Calculated properties

DFT-r2SCAN run on Na2InBiCl6 (R3) finished: hole effective mass (harmonic mean over directions) = 1.730 mₑ
evGW@r2SCAN run on PbZnLi2O4 (I-42m) finished: calculated minimum vertical band gap = 3.092 eV
DFT-PBEsol run on antiperovskite AuCa3N, uniaxial [001] strain of +1.2% finished: DOS within ~0.2 eV of E_F = 0.509 states/eV per atom, strain-induced change in total energy = 1.039 meV atom⁻¹, uniaxial stress σ (positive in tension) = 1.233 GPa
DFT-HSE06 run on Heusler GaMnCo2 (remark: doubtful) finished: atomic volume = 13.5 Å3/atom
DFT-r2SCAN run on Cd7S3Te4 (Imm2) finished: formation energy per atom = -0.64 eV per atom
vdW-DF-cx run on Ti2VSiC4 (P3m1) finished: calculated VBM–CBM gap = 0.00 eV
DFT-HSE06 run on Zn3MgO4 (Cmcm) finished: calculated VBM–CBM gap = 3.19 eV; vs expt.: Mg0.25Zn0.75O (alloy, wurtzite, P63mc): band gap = 3.8 eV (film, 300 K, optical absorption)
DFT-PBEsol run on HP3-silicon disulfide, uniaxial strain ∥ [100]: +1%, transverse dimensions constant finished: strain-induced change in total energy = 0.354 meV atom⁻¹, uniaxial stress σ (positive in tension) = 0.527 GPa